DFT results

- Sn3Li2O7 in P-1: hybrid DFT (HSE06) calculated least direct gap 4.03 eV
- AgBaTeF in P4/nmm: hybrid DFT (HSE06) calculated least direct gap 2.52 eV
- ordered Cd0.5Zn0.5Te in P-4m2: hybrid DFT (HSE06) calculated least direct gap 1.82 eV
- Al4CO4 in Cc: hybrid DFT (HSE06) calculated least direct gap 5.08 eV
- Cd3SnP2Se2 in P-4m2: hybrid DFT (HSE06) calculated least direct gap 0.91 eV, calculated band gap with spin-orbit coupling 0.85 eV
- Al2In3Cu3As2Se6 in I-43m: hybrid DFT (HSE06) calculated least direct gap 1.38 eV
- AsO in P3m1: hybrid DFT (HSE06) calculated least direct gap 4.28 eV, calculated band gap with spin-orbit coupling 4.17 eV
- magnesium fluoride in P-3m1: hybrid DFT (HSE06) calculated least direct gap 9.43 eV, density 2.44 g/cm³; vs lab value: MgF2 (P42/mnm): band gap 12.4 eV (reflectance); MgF2 (sellaite, P42/mnm): density 3.177 g/cm³ (X-ray)
- Al3LiON3H in C2/m: hybrid DFT (HSE06) calculated least direct gap 5.32 eV
- AgLuSe2 in Pnma: hybrid DFT (HSE06) calculated least direct gap 2.58 eV, density 7.39 g/cm³, energy above competing phases -7 meV/atom; vs lab value: AgLuSe2 (orthorhombic, AgErSe2 type, P212121): density 7.64 g/cm³ (X-ray density)
- MgGe2O5 in Cmcm: hybrid DFT (HSE06) calculated least direct gap 4.57 eV, density 4.92 g/cm³, energy above competing phases 83 meV/atom
- Li8Sr3Ca3Si4N12 in P2: hybrid DFT (HSE06) calculated least direct gap 3.42 eV, calculated band gap with spin-orbit coupling 3.36 eV
- AlAuTe2 in I-42d: hybrid DFT (HSE06) calculated least direct gap 1.16 eV, density 6.64 g/cm³, energy above competing phases 27 meV/atom
- TaRuO5 in P2/m: DFT (r2SCAN) calculated least direct gap 0.40 eV
- Pb2MgWO6 in Pnma: hybrid DFT (HSE06) calculated least direct gap 3.44 eV, calculated band gap with spin-orbit coupling 3.38 eV
- ZnGa2Ge2Te2S in P-3m1: hybrid DFT (HSE06) calculated least direct gap 1.39 eV, calculated band gap with spin-orbit coupling 1.25 eV
- SnHfBa3Se4S3 in P63: hybrid DFT (HSE06) calculated least direct gap 0.76 eV
- wurtzite magnesium telluride in P63mc: hybrid DFT (HSE06) calculated least direct gap 3.38 eV, calculated band gap with spin-orbit coupling 3.09 eV; vs lab value: band gap 3.49 eV (β, wurtzite, direct)
- arsenic(V) oxide in C2/c: hybrid DFT (HSE06) calculated least direct gap 3.96 eV, calculated band gap with spin-orbit coupling 3.94 eV, density 4.74 g/cm³, energy above competing phases 36 meV/atom; vs lab value: As2O5 (phase not stated): density 4.32 g/cm³ (described as amorphous powder)
- Mo2Nb4K2O17 in P-3m1: hybrid DFT (HSE06) calculated least direct gap 3.53 eV, calculated band gap with spin-orbit coupling 3.49 eV, density 3.88 g/cm³, energy above competing phases 38 meV/atom
- AlMg2LiTeSe3 in P-3m1: hybrid DFT (HSE06) calculated least direct gap 3.21 eV
- datolite-type GdGeBO5: hybrid DFT (HSE06) calculated least direct gap 6.34 eV
- Ti2TaPoP6O24 in R3: r²SCANh calculated least direct gap 1.09 eV, density 3.73 g/cm³
- WCrYO6 in Pna21: hybrid DFT (HSE06) calculated least direct gap 3.70 eV
- CdZn3Te4 in P-43m: hybrid DFT (HSE06) calculated least direct gap 2.04 eV, calculated band gap with spin-orbit coupling 1.74 eV
- YZnAsO in P63mc: hybrid DFT (HSE06) calculated least direct gap 1.96 eV, calculated band gap with spin-orbit coupling 1.86 eV; vs lab value: YZnAsO (P4/nmm): band gap 1.9 eV (optical)
- Ga4(P2O7)3 in P21212: hybrid DFT (HSE06) calculated least direct gap 6.47 eV, calculated band gap with spin-orbit coupling 6.46 eV, density 3.59 g/cm³, energy above competing phases 45 meV/atom
- TaHfO3N in P21/c: hybrid DFT (HSE06) calculated least direct gap 3.65 eV, density 10.55 g/cm³, energy above competing phases 3 meV/atom; vs lab value: Ta0.5Hf0.5N0.5O1.5 (alloy, P21/c): smallest direct gap 2.66 eV (diffuse reflectance)
- Ni5O8 in P4332: r²SCAN+U calculated least direct gap 0.25 eV
- Tl4Zr3O12 in P-1: hybrid DFT (HSE06) calculated least direct gap 2.76 eV, calculated band gap with spin-orbit coupling 2.63 eV
- Na8CdSb2O10 in P-1: hybrid DFT (HSE06) calculated least direct gap 3.71 eV
- magnetoplumbite-type strontium hexagallate: hybrid DFT (HSE06) calculated least direct gap 4.04 eV, calculated band gap with spin-orbit coupling 4.04 eV, density 6.15 g/cm³, energy above competing phases 16 meV/atom